Within r²SCAN+rVV10, Te4O9 (R-3) is found to have a formation energy per atom of -1.12 eV per atom. MoSr3O6 (R-3, #148) was studied in r²SCAN+rVV10, where its formation energy per atom equals -2.90 eV per atom. Within HSE06, Ti2CaSrO6 (Amm2, #38) is found to have a formation energy per atom of -3.26 eV per atom. IrSbSe4 (C2/m, #12) was studied in r²SCAN+rVV10, where its formation energy per atom equals -0.36 eV per atom. Cu3FeTi8 (P4/mmm, #123) was studied in r2SCAN, where its formation energy per atom equals -0.11 eV per atom. Within r2SCAN, Ag24Sb7NS32 (Cm, #8) is found to have a formation energy per atom of -0.11 eV per atom. Within r2SCAN, RhSb2 (P21/c) is found to have a formation energy per atom of -0.51 eV per atom. Na2SiTeO6 (R3) was studied in HSE06, where its formation energy per atom equals -1.84 eV per atom. Tm2Co3Os (P63/mmc) was studied in revTPSS, where its formation energy per atom equals -0.25 eV per atom. Within r²SCAN+rVV10, AlInCu2Te4 (I-4, #82) is found to have a formation energy per atom of -0.36 eV per atom. SnSb2Te4 (R-3m, #166) was studied in r²SCAN+rVV10, where its formation energy per atom equals -0.18 eV per atom. As measured, SnSb2Te4 (R-3m) has a formation enthalpy of -143.6 kJ/mol, or -0.2126 eV/atom (powder, 298 K, EMF of concentration cells). Within r2SCAN, Sn4Cu3 (C2/m, #12) is found to have a formation energy per atom of 0.08 eV per atom. half-Heusler IrHfSb was studied in r2SCAN, where its formation energy per atom equals -1.04 eV per atom. Within HSE06, Bi2O3 (Pccn) is found to have a formation energy per atom of -1.11 eV per atom. In the lab, Bi2O3 (monoclinic, P21/c) shows a formation enthalpy of -574 kJ/mol (298 K). VBaRbS4 (P21/m, #11) was studied in r²SCAN+rVV10, where its formation energy per atom equals -1.63 eV per atom. Ti6Ge5 (Ibam, #72) was studied in PBEsol, where its formation energy per atom equals -0.74 eV per atom. Experiment gives it a formation enthalpy of -771.1 kJ/mol (powder, 298 K, Knudsen effusion mass spectrometry).